Calculated properties

Compound; Space group; System; Method; Remark; Result; measured
BaAg2; P6/mmm; (11-20) surface, 14.4 Å film; r2SCAN+SOC; doubtful: it includes the strain energy of another functional's geometry; surface formation energy 0.67 J m-2; -
Ru2Ir3Co2 intermetallic; C2/m, No. 12; (100) slab, 4.3 Å film; PET-OMat-S (machine-learned potential); -; surface formation energy 2.41 J m-2; -
L10 NiFe; P4/mmm; -; BEEF-vdW; -; "density of states N(E) averaged over approximately EF ± 0.4 eV 0.754 states/eV per atom; degree of spin polarisation around EF -47.67 %; maximum site-projected spin moment 2.655 μB"; NiFe (alloy, Fm-3m): ordered moment = 2.6 μB (for Fe, neutron diffuse scattering)
Sc4Rh7Ge6 (scandium rhodium germanide); Im-3m, No. 229; Al dopant on a Ge site (Al_{Ge}), 1 in 12; DFT (PBEsol); -; ΔE_sub 0.31 eV; -
Sr4RhAg intermetallic; C2/c, No. 15; (110) slab, 14.3 Å film; r2SCAN meta-GGA; -; surface formation energy 0.46 J m-2; -
cation-ordered orthorhombic ZnTiN2 (010) surface; -; 9.7 Å film; r2SCAN meta-GGA; -; surface formation energy 1.80 J m-2; -
Ta2CoSi2; C2/m; -; r2SCAN meta-GGA; -; average volume per atom 13.9 Å3/atom; -
GaAl4N5 (gallium aluminum nitride); Immm, No. 71; -; HSE06 hybrid DFT; -; E_f -1.09 eV/atom; -
HfSTe; P3m1, No. 156; 2D slab, 2 layers; rVV10; -; work function 4.75 eV; -
Ir4Rh intermetallic; I4/m, No. 87; (110) slab, 4.3 Å film; r2SCAN meta-GGA; -; "avg. NN distance rNN 2.569 Å; distance between the top and bottom atomic planes of the slab 3.060 Å; shortest interatomic distance 2.563 Å"; -
InAl4AsSb4; R3m; (11-20) surface, 8.7 Å film; r2SCAN meta-GGA; -; IP 5.14 eV; -
SrHfB2C2; P-3m1, No. 164; -; LAK; -; density of states N(E) averaged over approximately EF ± 0.4 eV 0.177 states/eV per atom; -
Ta8Ag3Au intermetallic; P1, No. 1; -; rMS-RPBEl; -; density of states N(E) averaged over approximately EF ± 0.4 eV 0.796 states/eV per atom; -
Pb3Zr2TiO9 (lead zirconium titanium oxide); P3m1, No. 156; neutral Ti on the Pb site (Ti_{Pb}) (site 2 of 3), 30-atom cell, from the pure elements; r2SCAN meta-GGA; -; formation energy -0.46 eV; -
MnAuAg intermetallic; I4mm, No. 107; -; PET-OMat-S (machine-learned potential); -; E_f -0.02 eV/atom; -
Nb2CSb; R-3m, No. 166; neutral Nb vacancy (V_{Nb}), 28-atom cell, from the pure elements; HSE06 hybrid DFT; doubtful: it includes the strain energy of another functional's geometry; formation energy 2.30 eV; -
CoPdNi5 intermetallic; R3m, No. 160; (11-20) slab, 3.8 Å film; vdW-DF-C09; -; "density of states N(E) averaged over approximately EF ± 0.2 eV 1.689 states/eV per atom; degree of spin polarisation around EF -78.56 %; maximum site-projected spin moment 1.915 μB"; -
Ba2Bi intermetallic; I4/mmm, No. 139; (100) slab, 5.2 Å film; DFT (PBEsol); -; surface formation energy 0.36 J m-2; -
HfTaTe2Se2; P2/m, No. 10; -; rev-vdW-DF2; -; average volume per atom 25.7 Å3/atom; -
Li5AgO4 (lithium silver oxide); C2/m, No. 12; -; r2SCAN meta-GGA; -; median optical excitation energy 4.362 eV; -
Mg2GeO4; Fddd; neutral O vacancy, 28-atom cell, from the pure elements; r2SCAN meta-GGA; -; formation energy 3.83 eV; -
Ga3AlSb4 (gallium aluminum antimonide); Pm, No. 6; -; evGW@r2SCAN; -; "theoretical largest energy gap near the Fermi level 0.816 eV; theoretical energy separation between the highest filled and lowest empty states 0.816 eV"; -
NbMo intermetallic; Fd-3m, No. 227; (001) slab, 12.8 Å film; optPBE-vdW; doubtful: it includes the strain energy of another functional's geometry; surface formation energy 3.13 J m-2; -
Ti4Nb4Rh intermetallic; I4/mmm, No. 139; -; r2SCAN meta-GGA; -; density of states N(E) averaged over approximately EF ± 0.4 eV 1.285 states/eV per atom; -
RaHfS3 (radium hafnium sulfide); Amm2, No. 38; -; HSE06 hybrid DFT; -; "theoretical largest energy gap near the Fermi level 1.443 eV; theoretical energy separation between the highest filled and lowest empty states 1.443 eV"; -
MgCoO3; R-3; (0001) surface, 18.0 Å film; optPBE-vdW; -; maximum site-projected spin moment 0.729 μB; -
K2NaInI4 (potassium sodium indium iodide); P2/m, No. 10; neutral I on the In site (I_{In}), 32-atom cell, from the pure elements; r2SCAN meta-GGA; -; formation energy 1.28 eV; -
LaTaSi3; -; (11-20) film, about 9 Å thick (on the ordered crystal's own axes), with Ga for the outermost Si; HISS; -; theoretical band gap Eg 0.00 eV; -
BaSi2; P4332; Te substituting for Si, 1 in 16; r2SCAN meta-GGA; -; "length of lattice vector a 6.831 Å; average nearest-neighbor distance at the 3-coordinate dopant site 2.853 Å; volume change per atom 4.095 %"; -
MgLaPd2Al intermetallic; P4/nmm, No. 129; -; r2SCAN meta-GGA; -; E_f -0.78 eV/atom; -
Ta11Nb intermetallic; C2/m, No. 12; -; r2SCAN meta-GGA; -; "length of lattice vector a 4.667 Å; b lattice parameter 14.01 Å; unit-cell edge length c 6.624 Å"; -
B20 PdGa; -; Sn dopant on a Ga site (Sn_{Ga}), 1 in 16; r2SCAN meta-GGA; -; "length of lattice vector a 4.930 Å; average nearest-neighbor distance at the 13-coordinate dopant site 2.884 Å; volume change per atom 1.606 %"; -